Al₂GaIn₃Sb₆ (P-4m2), -2% biaxial strain in the (001) plane by MACE-MPA-0 (machine-learned potential) -> volume per atom 32.3 Å³/atom
strontium titanium oxide (R3m), on the lattice of BaTiO3 by LDA (VWN) -> calculated band gap Eg 2.37 eV; vs measured: unstrained SrTiO3 (Pm-3m): band gap = 3.2 eV (powder, photoelectrochemical photocurrent spectrum)
GeSb₂Se₄ (R-3m), +1.5% biaxial strain in the (0001) plane by revPBE+D3(BJ) -> N(E) within ~0.2 eV of EF 0.316 states/eV per atom
TiGeO₄ (Cmmm), +0.5% biaxial strain in the (010) plane by PET-OMAD-S (machine-learned potential) -> volume per atom 10.0 Å³/atom
NiFeS₄ (P2/m), +0.5% uniaxial strain along [100] by LDA -> lattice parameter a 4.467 Å, b-axis length 3.381 Å, c 5.358 Å, mass density 4.983 g cm⁻³, avg. NN distance rNN 2.185 Å, shortest S–neighbor distance in the first coordination shell 2.113 Å
TiSi₃O₈ (C2) by SevenNet-0 (machine-learned potential) -> volume per atom 18.1 Å³/atom
PbTiBa₂O₆ (P4/mmm), at 10 GPa by SevenNet-l3i5 (machine-learned potential) -> volume per atom 13.8 Å³/atom
SiGe (P-6m2) by PET-OMAD-S (machine-learned potential) -> volume per atom 21.2 Å³/atom
PbAgN (P6₃mc) by PBE -> mass density 9.870 g cm⁻³, avg. NN distance rNN 2.421 Å, lattice parameter a 3.476 Å, c 10.58 Å, average distance from the Pb site to its 3 nearest neighbors 2.334 Å
Sn2Ge3Si3 (Cm) by PET-OMAD-S (machine-learned potential) -> formation enthalpy 0.06 eV atom⁻¹
NiPtCo₂ (Cmmm), -2.25% uniaxial strain along [001], other dimensions held by vdW-DF-C09 -> magnetic moment per atom 1.07 μB per atom
Pb3P2As4Cl4 (P3m1), at 6 GPa by rSCAN (remark: doubtful) -> N(E) within ~0.4 eV of EF 0.193 states/eV per atom